Calculated properties

When CeSi in Pnma is calculated with r2SCAN, the volume is 24 Å³ per atom. As measured, it has a volume of 24.42 Å³/atom (diffraction).
We ran r2SCAN+rVV10 on CaLa3ON3 in #160 and found that its density is 6.10 g/cm³, its energy above competing phases is 47 meV/atom and its cohesive energy is 5.98 eV/atom.
When MoSe2 in P63/mmc is calculated with derived from a calculation of effective masses (r2SCAN on HSE06+D3's structure, without spin-orbit coupling), the mean electron mass within the layers in r2SCAN is 0.54 mₑ.
We ran r2SCAN+rVV10 on BaCa2Bi2 in Cmc21 and found that its net magnetic moment is 0.0 μB per atom.
We ran r2SCAN on LaOsSi3 in #107 and found that its formation energy is -0.7 eV per atom.
When Li2SbAs in #19 is calculated with r2SCAN, the electronic permittivity is 12.67, the lowest optical vibration at Γ is 48 cm⁻¹ and the highest vibration at Γ, with the longitudinal shift is 335 cm⁻¹.
When cubic lead hafnate in #221 is calculated with a calculation of effective masses (r2SCAN on HSE06's structure, without spin-orbit coupling), the hole mass in the lightest direction is 1.40 mₑ, the hole mass in the heaviest direction is 1.40 mₑ, the holes' distance to the next band at their edge is 0.46 eV, the electrons' least distance to the next band, among the states near their edge is 1.84 eV and the holes' least distance to the next band, among the states near their edge is 0.00 eV.
When AuScCl4 in C2/c is calculated with r2SCAN+rVV10, the volume is 26 Å³ per atom.
We ran r2SCAN on Mo2O5 (molybdenum(V) oxide) in #65 and found that its density is 4.94 g/cm³, its cohesive energy is 5.71 eV/atom and its states at Fermi level is 0.166 per eV per atom.
When IrBe3 in #12 is calculated with r2SCAN, the net magnetic moment is 0.0 μB per atom.
We ran r2SCAN on SrAg2Tl in #74 and found that its volume is 26 Å³ per atom.
When NaAlSiO4 in I-4 is calculated with PBEsol, the volume is 13 Å³ per atom. In the lab, NaAlSiO4 (P32) shows a volume of 13.44 Å³/atom (300 K, diffraction).